[r2SCAN shifted to the HSE06 gap] YSeS (space group Immm): n∞ = 2.64, optical dielectric constant = 6.97, real part of the complex refractive index at 589 nm = 2.83, double refraction at long wavelengths = 0.404, birefringence at 589 nm = 0.533, direct absorption edge (α = 1 μm⁻¹) = 1.98 eV
[r2SCAN+rVV10 shifted to the HSE06 gap] C8H16Cu4I4S4 (space group P4/n): n∞ = 2.02, optical dielectric constant = 4.10, real part of the complex refractive index at 589 nm = 2.11, double refraction at long wavelengths = 0.086, birefringence at 589 nm = 0.106, Abbe number = 14
[r2SCAN+rVV10 shifted to the HSE06 gap] C10H8Cl2CoN2 (space group P-1): n∞ = 1.83, optical dielectric constant = 3.36, real part of the complex refractive index at 589 nm = 1.89, double refraction at long wavelengths = 0.379, birefringence at 589 nm = 0.425, Abbe number = 20
[r2SCAN+U shifted to the HSE06 gap] Ta6FeMn2O18 (space group C2/m): n∞ = 2.25, optical dielectric constant = 5.04, real part of the complex refractive index at 589 nm = 2.35, double refraction at long wavelengths = 0.045, birefringence at 589 nm = 0.033, direct absorption edge (α = 1 μm⁻¹) = 3.03 eV
[r2SCAN shifted to the HSE06 gap] Np2Na3KS6 (space group C2/m): n∞ = 2.22, optical dielectric constant = 4.92, real part of the complex refractive index at 589 nm = 2.39, double refraction at long wavelengths = 0.213, birefringence at 589 nm = 0.307, direct absorption edge (α = 1 μm⁻¹) = 2.33 eV
[r2SCAN+U shifted to the HSE06 gap] UTl2KBr6 (space group R3): n∞ = 1.85, optical dielectric constant = 3.42, real part of the complex refractive index at 589 nm = 1.91, double refraction at long wavelengths = 0.022, birefringence at 589 nm = 0.024, Abbe number = 16
[r2SCAN+rVV10 shifted to the HSE06 gap] Ga2MgSe4 (space group I-42m): n∞ = 2.46, optical dielectric constant = 6.05, real part of the complex refractive index at 589 nm = 2.66, double refraction at long wavelengths = 0.013, birefringence at 589 nm = 0.045, direct absorption edge (α = 1 μm⁻¹) = 2.29 eV [experimental value: Ga2MgSe4 (I-4): size of the birefringence 0.048 (at 546 nm, polarizing microscope with Berek compensator)]
[r2SCAN+rVV10 shifted to the HSE06 gap] Mg3SrCl8 (space group R-3m): n∞ = 1.65, optical dielectric constant = 2.72, real part of the complex refractive index at 589 nm = 1.67, double refraction at long wavelengths = 0.012, birefringence at 589 nm = 0.013, Abbe number = 51
[r2SCAN+rVV10 shifted to the HSE06 gap] AlK3Se3 (space group P2_1/c): n∞ = 1.97, optical dielectric constant = 3.89, real part of the complex refractive index at 589 nm = 2.05, double refraction at long wavelengths = 0.025, birefringence at 589 nm = 0.030, Abbe number = 18
[r2SCAN+rVV10 shifted to the HSE06 gap] DySbI6 (space group C2): n∞ = 2.41, optical dielectric constant = 5.81, real part of the complex refractive index at 589 nm = 2.64, double refraction at long wavelengths = 0.065, birefringence at 589 nm = 0.105, Abbe number = 7.0
[r2SCAN+U shifted to the HSE06 gap] FeRbSbF6 (space group P1): n∞ = 1.58, optical dielectric constant = 2.49, real part of the complex refractive index at 589 nm = 1.60, double refraction at long wavelengths = 0.075, birefringence at 589 nm = 0.082, Abbe number = 37
[r2SCAN shifted to the HSE06 gap + SOC] CaBa2Po3 (space group P-3m1): n∞ = 2.65, optical dielectric constant = 7.00, real part of the complex refractive index at 589 nm = 3.21, double refraction at long wavelengths = 0.015, birefringence at 589 nm = 0.047, direct absorption edge (α = 1 μm⁻¹) = 1.83 eV
[r2SCAN+rVV10 shifted to the HSE06 gap] TaAuK2S4 (space group Fddd): n∞ = 2.23, optical dielectric constant = 4.97, real part of the complex refractive index at 589 nm = 2.36, double refraction at long wavelengths = 0.180, birefringence at 589 nm = 0.207, Abbe number = 12
[r2SCAN shifted to the HSE06 gap] ScK3F6 (space group P2_1/c): n∞ = 1.42, optical dielectric constant = 2.00, real part of the complex refractive index at 589 nm = 1.42, double refraction at long wavelengths = 0.003, birefringence at 589 nm = 0.003, Abbe number = 90
[r2SCAN+U shifted to the HSE06 gap] NiV2O10P2 (space group P2_1/c): n∞ = 1.91, optical dielectric constant = 3.65, real part of the complex refractive index at 589 nm = 1.96, double refraction at long wavelengths = 0.215, birefringence at 589 nm = 0.241, Abbe number = 26
[r2SCAN+U shifted to the HSE06 gap] AuNiF5 (space group C2/c): n∞ = 1.77, optical dielectric constant = 3.13, real part of the complex refractive index at 589 nm = 1.82, double refraction at long wavelengths = 0.314, birefringence at 589 nm = 0.368, Abbe number = 17